compound; space group; system; functional; remark; result; experiment
CaKNbO6Zr; F-43m; -; AM05; -; lowest zone-centre optic mode frequency (negative when imaginary) -182.0 cm^-1; -
ordered PdSi0.25Ge0.75; Pm; -; r2SCAN; -; density of states within about 0.2 eV of the Fermi energy 0.239 states/eV per atom; -
Ge5SiN8; Pm; +0.5% uniaxial strain along [010]; HSE06@PBE; -; theoretical lowest direct bandgap 3.994 eV; -
Pt2SiTa; Pmc2_1; ε_[001] = +1.5%, uniaxial; PBE; -; "maximum distance from Pt to its first-shell neighbors 2.988 angstrom; average strain perpendicular to the loading direction -0.309 %"; -
AsNbSe4; Cmmm; -; PET-OMat-S (machine-learned potential); -; ΔE_f -0.2 eV/atom; -
CdN2Ti2; P4mm; -; PET-OMAD-S (machine-learned potential); -; lowest zone-centre optic mode frequency (negative when imaginary) 35.07 cm^-1; -
LuO8Ta2Y; C2; -; LDA; doubtful: it includes the strain energy of another functional's geometry; ΔE_f -3.6 eV/atom; -
ordered In0.25Ga0.75Se; P3m1; (0001) biaxial strain, ε = -2%; HSE06+D3(BJ); -; theoretical VBM–CBM gap 1.8 eV; -
zinc-blende AlP; F-43m; -; PET-OMat-S (machine-learned potential); -; "Vickers hardness predicted by an empirical model 7.207 GPa; speed of sound (longitudinal, polycrystalline) 7.952 km s⁻¹; polycrystalline transverse sound velocity 4.552 km s⁻¹; Debye temperature derived from elastic moduli 546.7 K"; Vickers hardness = 9.4 GPa (zincblende), Debye temperature = 687 K (300 K)
In2NP; Cm; -; PET-OMAD-S (machine-learned potential); -; ΔE_f 0.0 eV/atom; -
ordered InAs0.5Sb0.5; P3m1; -; r2SCAN+D4; -; ΔE_f -0.3 eV/atom; -
Ge2N4Si; Cc; -; PBEsol; -; K_0 216 GPa; -
ordered Sn0.5Si0.5O2; Cmmm; (010) biaxial strain, ε = -1.5%; PW91; -; "energy relative to the unstrained structure 10.14 meV/atom; average in-plane normal stress (+ tensile, − compressive) -10.70 GPa"; -
AlMo4S8; F-43m; (001) biaxial strain, ε = -1.5%; PBEsol; -; average volume per atom 17 Å³ per atom; unstrained AlMo4S8 (F-43m): volume = 17.65 Å³/atom (diffraction)
AgTe3; Im-3m; -; PET-OMat-S (machine-learned potential); -; average volume per atom 29 Å³ per atom; AgTe3 (R3m): volume = 28.44 Å³/atom (diffraction)
cubic Ag2O; -; -; r2SCAN; -; lowest zone-centre optic mode frequency (negative when imaginary) 44.98 cm^-1; -
ordered MoSSe0.5Te0.5; P3m1; (0001) biaxial strain, ε = +1.5%; LDA; -; "energy relative to the unstrained structure 6.644 meV/atom; average in-plane normal stress (+ tensile, − compressive) 3.597 GPa"; -
Bi2Sb2SnTe7; P-3m1; at 0.5 GPa; PET-OMat-S+D3(BJ) (machine-learned potential); without LO-TO splitting; highest phonon wavenumber at q = 0 (without LO–TO splitting) 156 cm^-1; -
FeCoAl2As2; R-3m; -; MACE-MPA-0 (machine-learned potential); -; lowest zone-centre optic mode frequency (negative when imaginary) 102.2 cm^-1; -
KNbO3; P4mm; -2.25% uniaxial strain along [110], other dimensions held; WC; doubtful; harmonic average of the effective mass of holes over crystal directions 1.429 m_e; -
NTa2; P-3m1; ε_[0001] = -2.4%, uniaxial; PBEsol; -; average volume per atom 13 Å³ per atom; -
CdO3Sn; R32; -; RPBE; -; electron effective mass 0.16 m_e; -
Pb3F5I; Cmc21; +3.6% shear strain between [010] and [100]; GLLB-SC; -; theoretical lowest direct bandgap 5.621 eV; -
ordered Ga0.5Al0.5N; P3m1; P3m1 chemical order, 50% hetero-pairs; PBEsol; -; theoretical VBM–CBM gap 2.8 eV; -